DFT results

According to AM05, Ga4PAs3 (Pmm2, No. 25) has a formation energy from the elements of -0.3 eV per atom.
At the r²SCAN+SOC level, NbVRu (I4mm, No. 107) shows a mean atomic volume of 15 Å^3/atom.
At the HSE06 hybrid DFT level, BaSrCa2O2S2 (P3m1, No. 156) shows a computed smallest valence-to-conduction band gap at the same k-point of 4.336 eV.
According to HSE06 hybrid DFT, Cs2Sr2PBi (P4mm) (+1.5% biaxial strain in the (100) plane) has a computed smallest valence-to-conduction band gap at the same k-point of 1.406 eV.
According to SevenNet-0 (machine-learned potential), Mg5Se2Te3 (I-4m2, No. 119) (uniaxial strain ε = -1.6% along [001]) has a mean atomic volume of 31 Å^3/atom.
According to GAM, Y2PdTe (R-3m, No. 166) has a DOS within ~0.2 eV of EF of 0.688 states/eV per atom, an average vF of 3.388 10⁵ m/s, a direction-averaged ωp of 2.963 eV, a basal-plane Drude plasma energy ħω_p of 2.790 eV, a ħω_p,c of 3.281 eV and a directionally averaged resistivity–mean free path product of 23.13 10⁻¹⁶ Ω m².
According to r2SCAN meta-GGA, Zr6N (P-31m, No. 162) has a computed band-gap energy of 0.0 eV.
According to DFT (PBEsol), Ti3Pd5 (P4/mmm, No. 123) (+1.5% isotropic strain within the (001) plane) has a mean atomic volume of 15 Å^3/atom.
When TiSe (P63/mmc) is measured, the volume is 17.06 Å³/atom (diffraction). At the PET-OMat-S (machine-learned potential) level, TiSe (Pm-3m, No. 221) shows a mean atomic volume of 16 Å^3/atom.
At the HISS level, CdZn3S2Se2 (Pm, No. 6) shows a mean atomic volume of 22 Å^3/atom.
At the GFN1-xTB (tight binding) level, W5S6Se4 (Cm, No. 8) (remark: doubtful: it relaxed to a cell whose proportions differ from the given one's by over 8%) shows a hole conductivity effective mass (directional harmonic mean) of 0.637 mₑ.
At the DFT-LDA level, Cu2MnSiSe4 (I-42m, No. 121) shows a total magnetic moment per atom of 0.6 μB per atom.